Calculated properties

WNb2MoAs4 (Pmm2) by r2SCAN meta-GGA => energy of formation -0.4 eV/atom
Pb1 S2 Zn1 (#122) by optPBE-vdW => energy of formation -0.7 eV/atom
NbPt6Sn (P4/mmm) by DFT (PBEsol) => energy of formation -0.5 eV/atom
Ga7P3As3Sb (Imm2) by AM05 (remark: doubtful: it includes the strain energy of another functional's geometry) => energy of formation -0.3 eV/atom
CrIn12 (Im-3) by r2SCAN meta-GGA (remark: not the ground state) => energy of formation 0.0 eV/atom
Fe3 Ni7 Pd1 Pt1 (#47) by DFT (PBEsol) => energy of formation -0.1 eV/atom
Ge2 Np1 Pt2 (#139) by DFT (PBEsol) (remark: not the ground state) => energy of formation -0.4 eV/atom
Ag1 P1 Se1 Te1 (#160) by SCAN+rVV10 => energy of formation 0.2 eV/atom
Al1 Au1 Zr2 (#139) by HSE06 hybrid DFT (remark: doubtful: it includes the strain energy of another functional's geometry) => energy of formation -0.5 eV/atom
CaNb2O6 (C2/m) by MS-B86bl => energy of formation -2.8 eV/atom; vs expt.: CaNb2O6 (Pbcn): formation enthalpy -2664 kJ/mol (powder, 298.15 K)
Mn1 O1 Y3 (#127) by DFT (PBEsol) => energy of formation -1.1 eV/atom
ScAgCuAl (F-43m) by DFT-LDA => energy of formation -0.4 eV/atom
Ge4 S3 Te1 (#12) by r2SCAN meta-GGA => energy of formation -0.1 eV/atom
Fe2 Mn1 Ni7 Pd2 (#25) by r2SCAN meta-GGA (remark: doubtful: it includes the strain energy of another functional's geometry) => energy of formation -0.1 eV/atom
Ba5 Bi1 O2 P1 (#8) by MACE-MPA-0 (machine-learned potential) => energy of formation -1.6 eV/atom
Ge1 Ni1 (#139) by HSE06 hybrid DFT (remark: doubtful: it includes the strain energy of another functional's geometry) => energy of formation -0.2 eV/atom
Cu1 Fe2 Zr3 (#65) by DFT-LDA (remark: doubtful: it includes the strain energy of another functional's geometry) => energy of formation -0.2 eV/atom
Hf1 Ir8 (#139) by SCAN (remark: doubtful: it includes the strain energy of another functional's geometry) => energy of formation -0.3 eV/atom
S3 Sb1 (#2) by r2SCAN+rVV10 (remark: doubtful: it includes the strain energy of another functional's geometry) => energy of formation -0.1 eV/atom
Cu4 Ge1 Si1 Ti3 (#189) by DFT (PBEsol) => energy of formation -0.4 eV/atom
Cu2NiAl3 (P4/mmm) by DFT (PBEsol) => energy of formation -0.4 eV/atom
H4 Mg1 Rb2 (#139) by MACE-MPA-0 (machine-learned potential) => energy of formation -0.3 eV/atom
O8 Sb2 Sn1 Sr1 (#12) by HSE06 hybrid DFT => energy of formation -1.6 eV/atom
As1 C2 Ga1 Mn4 (#187) by DFT (PBEsol) (remark: doubtful: two programs disagree under PBEsol) => energy of formation -0.2 eV/atom
Au1 Bi1 Rb2 (#63) by HSE06 hybrid DFT (remark: doubtful: it includes the strain energy of another functional's geometry) => energy of formation -0.5 eV/atom
Co1 Fe3 Si4 (#146) by HSE06 hybrid DFT (remark: doubtful) => energy of formation -0.2 eV/atom
Mo1 N6 Ta1 W4 (#187) by DFT (PBEsol) => energy of formation -0.5 eV/atom
O6 Pb2 Sb1 Y1 (#225) by BLYP (remark: doubtful: it includes the strain energy of another functional's geometry) => energy of formation -1.8 eV/atom
Se4 Te2 Ti3 (#187) by HSE06+D3(BJ) (remark: doubtful: it includes the strain energy of another functional's geometry) => energy of formation -1.0 eV/atom
monoclinic CoGe (#12) by optPBE-vdW => energy of formation -0.2 eV/atom
Ga2B2N3As (P3m1) by rev-vdW-DF2 => energy of formation -0.2 eV/atom
Nb6GaCo (Pm-3) by r2SCAN meta-GGA => energy of formation -0.1 eV/atom